Computed values

[LAK] LaTeF (space group #166) (remark: doubtful: it includes the strain energy of another functional's geometry): formation enthalpy = -3.0 eV atom⁻¹
[GGA-PBEsol] Ta2Ru (space group #164): wavenumber of the lowest-lying optical phonon at the Brillouin zone centre (negative if imaginary) = 132.1 cm^-1
[SevenNet-l3i5 (machine-learned potential)] IrNiCu4 (space group P4/mmm): B0 = 178 GPa
[PET-OMat-S (machine-learned potential)] TiW2CN2 (space group #156): isotropic shear modulus μ (Hill approximation) = 189.4 GPa, Young's modulus (Voigt–Reuss–Hill average) = 473.4 GPa, C11 = 585.6 GPa, C12 = 180.6 GPa, C13 = 155.8 GPa, C33 = 683.9 GPa
[PET-OMAD-S (machine-learned potential)] Hf2TaN3 (space group #12): volume per atom = 11 A^3/atom
[r2SCAN-L] Zr6In2N (space group #225), constrained to the Ti6In2N lattice: DOS within ~0.2 eV of EF = 0.911 states/eV per atom
[rev-vdW-DF2] C49 titanium disilicide (space group #63): formation enthalpy = -0.5 eV atom⁻¹ [measured: TiSi2 (Fddd): formation enthalpy -160 kJ/mol (mass spectrometry)]
[GW (G0W0 from r2SCAN)] SrC2N2Se2 (space group #15): calculated Eg = 5.8 eV
[PBEsol+D3(BJ)] SrAl2S2Se2 (space group #66): effective mass of electrons = 0.25 m₀
[GGA-PBEsol] Ag2SnSeTe2 (space group #36): B0 = 47 GPa
[DFT-LDA] In3Y2SbTe6 (space group #8) (remark: doubtful: it includes the strain energy of another functional's geometry): excess enthalpy over a mechanical mixture of R3m InYTe2 and R3m InSbTe2 = 10.93 meV atom⁻¹
[r²SCAN] YPd5Si (space group #123): calculated Eg = 0.0 eV